## Al<sub>2</sub>PtTa (Pmc2<sub>1</sub>)
PET-MAD-S 1.6 (machine-learned potential) results
formation energy per atom: -0.5 eV per atom

## Al<sub>5</sub>Cu<sub>2</sub>Ni<sub>2</sub>Pt (P3m1)
LDA results
DOS near E<sub>F</sub> (about ±0.4 eV): 0.313 states/eV per atom

## cubic InN
PBEsol+D3(BJ) results
volume: 15 A^3/atom
expt.: InN (P63mc): volume = 15.39 Å³/atom (diffraction)

## TaNbW2 (P2/m)
PBEsol results
DOS near E<sub>F</sub> (about ±0.4 eV): 0.657 states/eV per atom

## SbTeTh (P4/nmm)
r2SCAN+SOC results
DOS near E<sub>F</sub> (about ±0.2 eV): 0.416 states/eV per atom

## F<sub>6</sub>ScY (C2)
r²SCAN results
volume: 18 A^3/atom

## zinc blende CdS(1 1 0) surface, 16.8 Å film
rSCAN results
E<sub>vac</sub> − E<sub>CBM</sub>: 4.6 eV
expt.: CdS (P63mc): electron affinity = 4.8 eV (single crystal, photoemission)

## HfZrS4 (C2/m), sheet, 2 layers
vdW-DF-cx results
E<sub>vac</sub> − E<sub>VBM</sub>: 6.5 eV

## B2 NiAl (Pm-3m), (110) surface, 12.1 Å film
EAM (force field) results
remark: doubtful: this method may have relaxed the cell to another structure than the given one
γ<sub>surf</sub>: 1.1 J/m2

## ordered W<sub>0.25</sub>Mo<sub>0.75</sub>S<sub>2</sub> (Cm), two-dimensional structure, 1 layer
PBE+D3(BJ) results
formation energy per atom: -0.9 eV per atom

## FeNi(11-20) surface (P-6m2), 3.7 Å film
PBEsol results
γ<sub>surf</sub>: 2.6 J/m2

## palladosilicide (Pd<sub>2</sub>Si), Ga substitutional on Si (Ga<sub>Si</sub>) (site 2 of 2), 11.1% Ga
LAK results
DOS near E<sub>F</sub> (about ±0.4 eV): 0.244 states/eV per atom

## LaNaO<sub>6</sub>Sn<sub>2</sub> (I-42m)
LDA results
remark: doubtful: it includes the strain energy of another functional's geometry
formation energy per atom: -2.4 eV per atom

## PdNiAl3 (P3m1)
LDA results
frequency of the lowest Γ-point optical mode (negative values denote imaginary frequencies): 170.4 cm-1

## BiSbTe3 (C2/m), sheet, 2 layers
LDA results
E<sub>vac</sub> − E<sub>CBM</sub>: 4.7 eV

## ordered In<sub>0.5</sub>Ga<sub>0.5</sub>Bi (P-4m2)
PBE+D4 results
calculated E<sub>g</sub>: 0.0 eV